Formula  Symmetry  System  Theory  Remark  V/N [A^3/atom]  measured
tetragonal Ag1 Hf1 Zr1  I4mm, #107  -  DFT-PBEsol  -  20.3  -
Th3P4-type titanium(IV) nitride  -  -  PET-OMat-S (machine-learned potential)  -  9.1  -
monoclinic Cd4 S3 Te1  Cm, #8  under uniaxial strain of -1% in the [100] direction  N12  -  27.0  -
rhombohedral C1 Ge1 Si2  R3m, #160  -  DFT-r2SCAN  -  15.2  -
cubic Cu1 Mg1 Ru1 Sn1  F-43m, #216  -  HSE03  -  15.7  -
cubic Ag5 Sr1  F-43m, #216  P = 2 GPa  DFT-r2SCAN  -  20.3  Ag5 Sr1 (P6/mmm) at ambient pressure: volume = 21.47 Å³/atom (diffraction)
rhombohedral zinc silicon arsenide (ZnSiAs2)  R3m, #160  +2% equibiaxial strain in (11-20)  DFT-r2SCAN  -  22.3  -
trigonal Al1 As2 In3 Sb2  P3m1, #156  -  rev-vdW-DF2  -  30.8  -
cubic Be1 S4 Zn3  P-43m, #215  under uniaxial strain of +1.6% in the [001] direction  DFT-PBEsol  -  18.0  -
orthorhombic Al1 Hf2 Si2  Immm, #71  +0.8% equibiaxial strain in (010)  DFT-PBEsol  -  16.5  -
trigonal Ga1 In1 Te2  P3m1, #156  -  HSE06+D3(BJ)  -  31.1  -
cubic Co1 Pd3  Pm-3m, #221  -  PET-OMat-S (machine-learned potential)  -  14.4  -
orthorhombic Ge1 Si1 W2  Pmmm, #47  -  DFT-PBEsol  -  14.8  -
K2GeBr4  C2/m  -1% biaxial strain in the (001) plane  PET-MAD-S 1.6 (machine-learned potential)  -  31.4  -
trigonal Se3 Te1 Ti1 Zr1  P3m1, #156  -  r²SCAN+rVV10  -  25.3  -
tetragonal Fe1 P1 Pt1  P4/nmm, #129  -  DFT-r2SCAN  -  12.7  -
rhombohedral As2 Ga4 In1 P3  R3m, #160  under uniaxial strain of +0.5% in the [11-20] direction  SevenNet-0+D3(BJ) (machine-learned potential)  -  22.2  -
BiSbS2O6F2  Pm  -  DFT-HSE06  -  17.7  -
orthorhombic C2 Ca1 Mg1 Rh2  Fmmm, #69  -  HISS  -  14.6  -
trigonal S3 Se1 Sn1 Ta1  P3m1, #156  -  rev-vdW-DF2  -  22.1  -
trigonal Cu2 Ga1 O4 Sc1  P-3m1, #164  P = 4 GPa  DFT-r2SCAN  -  11.6  -
tetragonal Al1 Ba1 Ga1 S4  P4/nbm, #125  -  BLYP  -  28.3  -
Ca2Mg2Si3Ge3  Pm  -  r²SCAN+D3(BJ)  -  22.6  -
monoclinic Al2 As2 In1 N1  Cm, #8  P = 12 GPa  r²SCAN+SOC  -  17.4  -
anti-ThCr2Si2-type La2BiO2  -  -  WC  -  22.9  -
Sn2Si2CGe3  Amm2  -3% uniaxial strain along [001]  DFT-HSE06  -  21.2  -
tetragonal Ag1 Ga1 Ge1 Se4  I-4, #82  under uniaxial strain of -1.2% in the [100] direction  r²SCAN+D3(BJ)-ATM  -  24.9  -
rhombohedral Ge5 S1 Se1 Te3  R3m, #160  -  MACE-MPA-0 (machine-learned potential)  doubtful: it relaxed to a cell whose proportions differ from the given one's by over 8%  33.3  -
orthorhombic Ag1 Cu3 Nb6  Amm2, #38  -  PET-OMat-S (machine-learned potential)  -  16.6  -
InSnSb  F-43m  -  DFT (LDA)  -  30.8  -
tetragonal Ca3 Cu2 Sr1  P4mm, #99  -  r²SCAN+SOC  -  30.1  -
cubic O1 Sc1 Zr3  Pm-3m, #221  -  DFT (LDA)  -  17.7  -